First-principles data

1. RaNiO3 [P4mm]: r2SCAN largest local moment 1.21 μB, magnetization 0.37 T
2. Sr3Fe2TeO9 [P-3m1]: r²SCAN+U largest local moment 3.83 μB, magnetization 0.00 T, FM stabilisation energy against the most favourable competing order -263 meV per magnetic atom
3. SmMoO3 [Pnma]: r²SCAN+U (remark: 4f moments left out) largest local moment 1.68 μB, magnetization 0.00 T, FM stabilisation energy against the most favourable competing order -67.1 meV per magnetic atom
4. Ni4SiO7 [P63]: r²SCAN+U largest local moment 1.68 μB, magnetization 0.00 T, FM stabilisation energy against the most favourable competing order -8 meV per magnetic atom
5. K5Li2Sr2Te3 [P-3m1]: r²SCAN+rVV10 (remark: the magnetic order is undecided) largest local moment 0.04 μB, magnetization 0.01 T, unsigned degree of spin polarisation at EF 12 %
6. Pr3Os4Al12 [P63/mmc]: r2SCAN (remark: 4f moments left out) largest local moment 0.06 μB, magnetization 0.03 T, unsigned degree of spin polarisation at EF 4 %, FM stabilisation energy against the most favourable competing order 10 meV per magnetic atom
7. Cr9C7N2 [Immm]: r2SCAN largest local moment 2.13 μB, magnetization 1.33 T, unsigned degree of spin polarisation at EF 54 %, FM stabilisation energy against the most favourable competing order 16 meV per magnetic atom
8. HfTi2Mo [F-43m]: PBEsol (remark: the magnetic order is undecided) largest local moment 0.61 μB, magnetization 0.21 T, unsigned degree of spin polarisation at EF 1 %, FM stabilisation energy against the most favourable competing order 1 meV per magnetic atom
9. GdZnPO [R-3m]: r2SCAN largest local moment 6.72 μB
10. LiCuFeSnS4 [Pc]: r2SCAN largest local moment 3.26 μB, magnetization 0.00 T, FM stabilisation energy against the most favourable competing order -5 meV per magnetic atom
11. TiNb4MoSn2 [R3m]: r2SCAN largest local moment 0.43 μB, magnetization 0.08 T, unsigned degree of spin polarisation at EF 23 %, FM stabilisation energy against the most favourable competing order 5 meV per magnetic atom
12. CuPdO3 [C2/m]: r²SCAN+U largest local moment 0.69 μB, magnetization 0.00 T, FM stabilisation energy against the most favourable competing order -9 meV per magnetic atom
13. Cu11V6O26 [P-1]: r²SCAN+U largest local moment 0.71 μB, magnetization 0.00 T, FM stabilisation energy against the most favourable competing order -9 meV per magnetic atom
14. RuVO4 [P-421m]: r²SCANh largest local moment 1.05 μB, magnetization 0.00 T
15. Sr2Fe3O3Se2 [Pbam]: r2SCAN largest local moment 3.19 μB, magnetization 0.00 T, FM stabilisation energy against the most favourable competing order -90 meV per magnetic atom [measured: ordered moment = 3.3 μB (for Fe, 2 K, neutron powder diffraction)]
16. BaFe2O4 [P63]: r²SCAN+U largest local moment 3.68 μB, magnetization 0.00 T, FM stabilisation energy against the most favourable competing order -308 meV per magnetic atom [measured: BaFe2O4 (gamma, stuffed tridymite, orthorhombic Cmc2_1, Cmc21): ordered moment = 3.74 μB (for Fe, 300 K, neutron powder diffraction)]
17. TiFeCo4Ge2 [I41/amd]: r2SCAN largest local moment 3.11 μB, magnetization 0.98 T, unsigned degree of spin polarisation at EF 100 %, FM stabilisation energy against the most favourable competing order 109 meV per magnetic atom
18. K2MnV2O7 [P-421m]: r²SCAN+rVV10 largest local moment 3.87 μB, magnetization 0.00 T, FM stabilisation energy against the most favourable competing order -4 meV per magnetic atom
19. AgMn4O8 [Cm]: r2SCAN largest local moment 3.08 μB, magnetization 0.09 T, FM stabilisation energy against the most favourable competing order -20 meV per magnetic atom
20. Ni3Sb [I4/mmm]: r2SCAN largest local moment 0.18 μB, magnetization 0.00 T, unsigned degree of spin polarisation at EF 6 %
21. LaNiO3 [R-3c]: PBEsol (remark: the magnetic order is undecided) largest local moment 0.12 μB, magnetization 0.03 T, unsigned degree of spin polarisation at EF 21 %, FM stabilisation energy against the most favourable competing order 1 meV per magnetic atom
22. chalcopyrite-type CuFeSe2: r2SCAN largest local moment 3.43 μB, magnetization 0.00 T, FM stabilisation energy against the most favourable competing order -344 meV per magnetic atom
23. FeRhO3 [R-3]: r²SCAN+U largest local moment 3.87 μB, magnetization 0.00 T, FM stabilisation energy against the most favourable competing order -23 meV per magnetic atom
24. Ba2CuO3 [Cmcm]: r²SCAN+U largest local moment 0.51 μB, magnetization 0.00 T, FM stabilisation energy against the most favourable competing order -151 meV per magnetic atom
25. BaTiHO2 [P4/mmm]: r2SCAN largest local moment 0.62 μB, magnetization 0.00 T, unsigned degree of spin polarisation at EF 0.00 %, FM stabilisation energy against the most favourable competing order -20 meV per magnetic atom
26. BaCoO2 [P3121]: r²SCAN+U largest local moment 2.38 μB, magnetization 0.00 T, FM stabilisation energy against the most favourable competing order -73.7 meV per magnetic atom
27. ilmenite NiTiO3: r2SCAN largest local moment 1.62 μB, magnetization 0.00 T, FM stabilisation energy against the most favourable competing order -5 meV per magnetic atom [measured: ordered moment = 2.25 μB (ilmenite, for Ni), saturation moment per atom = 0.446 μB (in a saturating field, 1.5 K, pulsed-field magnetisation)]
28. NiV2O6 [P21/c]: r²SCANh largest local moment 1.65 μB, magnetization 0.00 T, FM stabilisation energy against the most favourable competing order -4 meV per magnetic atom
29. BaLa2MnN5 [I4/mcm]: r2SCAN largest local moment 0.06 μB, magnetization 0.00 T
30. Ho5YN4 [P-3m1]: r2SCAN (remark: 4f moments left out; the magnetic order is undecided) largest local moment 0.43 μB, magnetization 0.08 T, unsigned degree of spin polarisation at EF 25 %, FM stabilisation energy against the most favourable competing order 0.0 meV per magnetic atom
31. β-FeB [Pnma]: r2SCAN largest local moment 2.19 μB, magnetization 0.00 T, unsigned degree of spin polarisation at EF 0.00 %, FM stabilisation energy against the most favourable competing order -11 meV per magnetic atom [measured: ordered moment = 1.1 μB (for Fe, 4 K, magnetisation), saturation moment per atom = 0.56 μB (FeB type, bulk magnetic measurements)]
32. MoBO3 [C2/c]: r²SCAN+U largest local moment 1.65 μB, magnetization 0.00 T, FM stabilisation energy against the most favourable competing order -406 meV per magnetic atom